formula & symmetry & system & theory & remark & result & measured \\
\hline
SnPbGe3Si3 & Pm & -1.6% biaxial strain in the (001) plane & GFN1-xTB (tight binding) & without LO-TO splitting & highest optical phonon frequency at Γ 340 1/cm & - \\
tetragonal yttrium disilicide & - & +0.5% biaxial strain parallel to (001) & rev-vdW-DF2 & - & volume per atom 19.1 Å^3/atom & unstrained YSi2 (P6/mmm): volume 17.71 Å³/atom (diffraction) \\
AlB4N3P2 & Imm2 & - & r2SCAN meta-GGA & - & electron band mass 0.40 m_e & - \\
magnesium oxide & - & +0.8% uniaxial strain parallel to [110] & DFT (PBEsol) & - & lowest zone-centre optic mode frequency (negative when imaginary) 375.8 1/cm & - \\
PdNi2In & P4/mmm & - & HSE03 & doubtful: it relaxed to a cell whose proportions differ from the given one's by over 8% & volume per atom 14.7 Å^3/atom & - \\
ordered ZnSe$_{0.6}$S$_{0.2}$Te$_{0.2}$ & Cm, no. 8 & +1% biaxial strain parallel to (001) & r2SCAN meta-GGA & without LO-TO splitting & highest optical phonon frequency at Γ 302 1/cm & - \\
ordered MgGa$_{1.5}$Al$_{0.5}$O$_{4}$ & R3m, no. 160 & -0.75% biaxial strain parallel to (0001) & r2SCAN meta-GGA & - & out-of-plane strain ε$_{⊥}$ for the (0001) orientation 0.465 % & - \\
ordered MgAu$_{2}$Se$_{2.5}$S$_{1.5}$ & P1, no. 1 & - & DFT (PBEsol) & - & K$_{0}$ 63 GPa & - \\